{"formula": "ordered Cd0.5Zn0.5Se", "sg": "P3m1, no. 156", "xc": "PBE+D3(BJ)", "calculated lowest direct bandgap [eV]": 0.857, "experiment": "Cd0.5Zn0.5Se (alloy, F-43m): band gap 2.1 eV (experimental value quoted from Adachi's 2009 compilation)"}
{"formula": "BiNbLi2O6", "sg": "R3, no. 146", "case": "+3.6% isotropic strain within the (0001) plane", "xc": "HSE06@PBE", "calculated lowest direct bandgap [eV]": 2.664}
{"formula": "SnCdCu2O4", "sg": "C2/m, no. 12", "case": "-2% isotropic strain within the (001) plane", "xc": "HSE03", "calculated lowest direct bandgap [eV]": 1.780}
{"formula": "Hf2ZrGeO8", "sg": "P2/m", "xc": "HSE06 hybrid DFT", "calculated lowest direct bandgap [eV]": 4.325}
{"formula": "ordered Zr0.25Ti0.75O2", "sg": "Cm, no. 8", "case": "+1% axial strain in the [100] direction", "xc": "PW91", "calculated lowest direct bandgap [eV]": 2.615}
{"formula": "BaSrNb4O12", "sg": "P2/m", "xc": "PBE0@PBE", "calculated lowest direct bandgap [eV]": 6.352, "experiment": "Ba0.5Sr0.5Nb2O6 (alloy, P4bm): smallest direct gap 4.4 eV (photoelectrolysis quantum efficiency)"}
{"formula": "cubic strontium titanate", "case": "-2.4% isotropic strain within the (110) plane", "xc": "HSEsol", "calculated lowest direct bandgap [eV]": 3.376, "experiment": "unstrained SrTiO3 (Pm-3m): smallest direct gap 3.74 eV (photoelectrolysis quantum efficiency)"}
{"formula": "w-BN", "sg": "P63mc", "xc": "GGA-PBE", "calculated lowest direct bandgap [eV]": 8.292, "experiment": "BN (hexagonal layered, P63/mmc): smallest direct gap 6.36 eV (film, 300 K, photocurrent excitation spectroscopy)"}
{"formula": "GaYN2", "sg": "R-3m, no. 166", "xc": "GW (G₀W₀@PBE)", "calculated lowest direct bandgap [eV]": 2.767}
{"formula": "AgNaClBr", "sg": "R3m, no. 160", "case": "+0.75% isotropic strain within the (0001) plane", "xc": "PBE+D3", "calculated lowest direct bandgap [eV]": 2.348}
{"formula": "NbTaLi2O6", "sg": "Pmm2, no. 25", "xc": "GGA-PBEsol", "calculated lowest direct bandgap [eV]": 1.962}
{"formula": "ordered Sn0.125Si0.875C", "sg": "Pm, no. 6", "xc": "HSE06@PBE", "calculated lowest direct bandgap [eV]": 2.567}
{"formula": "InSc5N6", "sg": "C2/m, no. 12", "xc": "AM05", "calculated lowest direct bandgap [eV]": 1.174}
{"formula": "In3GaS4", "sg": "I422", "case": "at 0.5 GPa", "xc": "GGA-PBE", "calculated lowest direct bandgap [eV]": 0.219}
{"formula": "ordered Cs0.5Na0.5F", "sg": "R-3m, no. 166", "case": "+0.5% isotropic strain within the (0001) plane", "xc": "r2SCAN meta-GGA", "calculated lowest direct bandgap [eV]": 6.216}
{"formula": "Sb4AlP5", "sg": "R3m, no. 160", "xc": "GGA-PBE", "calculated lowest direct bandgap [eV]": 0.677}
{"formula": "FeSn2H6", "sg": "Fm-3m, no. 225", "case": "same cell size and shape as Pb2FeH6", "xc": "GGA-PBEsol", "calculated lowest direct bandgap [eV]": 0.198}
{"formula": "beta-quartz silica", "case": "-2% isotropic strain within the (0001) plane", "xc": "HSE06@PBE", "calculated lowest direct bandgap [eV]": 7.551, "experiment": "unstrained SiO2 (P42/mnm): optical gap 8.75 eV (single crystal, 290 K, optical absorption threshold)"}
{"formula": "HgZn3S4", "sg": "P-4m2", "xc": "HSE06@PBE", "calculated lowest direct bandgap [eV]": 2.264}
{"formula": "Ti2ZrHfO8", "sg": "C222, no. 21", "case": "+3% axial strain in the [010] direction", "xc": "HSE06 hybrid DFT", "calculated lowest direct bandgap [eV]": 3.858}
{"formula": "HfZr3S8", "sg": "I-42m", "xc": "HSE06@PBE", "calculated lowest direct bandgap [eV]": 2.230}
{"formula": "MgCdS2", "sg": "P3m1", "xc": "HSE06@PBE", "calculated lowest direct bandgap [eV]": 2.798}
{"formula": "Cd2Zn2SeTe3", "sg": "R3m, no. 160", "xc": "r2SCANh", "calculated lowest direct bandgap [eV]": 1.402}
{"formula": "ordered Hf0.5Zr0.5O2", "sg": "P-4m2, no. 115", "case": "+0.8% isotropic strain within the (110) plane", "xc": "GW (G₀W₀@PBE)", "calculated lowest direct bandgap [eV]": 5.956}